DFT results

PBEsol, from the optical spectrum predicts that CaLaY2Te4 in P4/mmm (wavelength: 555, thickness: 200) has a plasma energy of the free electrons of 4.70 eV.

DFT-r2SCAN gives Ge2 Li3 Na3 in P63/mcm, hexagonal a width of the hyperbolic range of photon energy of 0.30 eV, a chroma C* of 6, a lightness L* of 85, a redness a* of 3, a yellowness b* of 5 and a least plasma energy over polarisations of 1.64 eV.

DFT-r2SCAN predicts that chalcopyrite copper aluminum disulfide in I-42d, tetragonal has a volume of 18.4 Å³/atom. Experimentally, CuAlS2 (I-42d) has a volume of 18.57 Å³/atom (diffraction).

r²SCAN+U predicts that ZnNi3O4 in Pm-3m (temperature: 300, grain: 20) has a share of the heat-carrying phonons' scattering that is by four-phonon collisions at 300 K by the Boltzmann equation in r2SCAN+U of 7.6 % and a free path beyond which half of the heat is carried at 300 K by the Boltzmann equation in r2SCAN+U of 280.2 nm.

DFT-r2SCAN gives As1 Na1 P2 S6 in P1, triclinic a calculated band gap of 2.03 eV.

DFT-r2SCAN gives Ni3 Pt1 Zn4 in P4/mmm, tetragonal a phonon-limited resistivity at 300 K along the best direction in r2SCAN of 3.62 μΩ cm, a ratio of the highest to the lowest resistivity by direction in r2SCAN of 1.39, a phonon-limited resistivity at 77 K by Ziman's formula in r2SCAN of 0.75 μΩ cm, a rise of the phonon-limited resistivity with temperature at 300 K in r2SCAN of 0.358 % per K, a Drude lifetime of the electrons at 300 K of 29.9 fs and a plasma energy in r2SCAN of 6.07 eV.

r²SCAN+rVV10 predicts that Ag1 Cs2 Ta1 Te4 in Fddd, orthorhombic has a volume of 40.2 Å³/atom.

DFT-r2SCAN gives the C7 N1 (0001) surface in R3m, rhombohedral a surface energy of 0.07 J/m2.

Boltzmann equation in r²SCAN+U predicts that WO3 in P21/c (temperature: 300) has a mean lattice thermal conductivity at 300 K by the Boltzmann equation in r2SCAN+U of 8.57 W/(m K), a lattice thermal conductivity in its worst direction at 300 K by the Boltzmann equation in r2SCAN+U of 6.02 W/(m K), a ratio of the best direction's lattice thermal conductivity to the worst's at 300 K by the Boltzmann equation in r2SCAN+U of 1.84, a mean width of the phonons, as a share of their frequency, at 300 K by the Boltzmann equation in r2SCAN+U of 1.80 % and a share of the lattice thermal conductivity that is tunnelling between modes at 300 K by the Boltzmann equation in r2SCAN+U of 6.17 %.

DFT-r2SCAN predicts that the Ba2 In1 Nb2 O12 Pb1 Ti2 (112) surface in P-4m2, tetragonal has a work function of 2.87 eV.

r²SCAN+U gives MgSi(BO3)2 in R-3 a shear modulus of 119 GPa and a Young's modulus of 293 GPa.

DFT-r2SCAN predicts that Ga2 Mg3 O8 Si1 in P4332, cubic has a volume of 9.7 Å³/atom.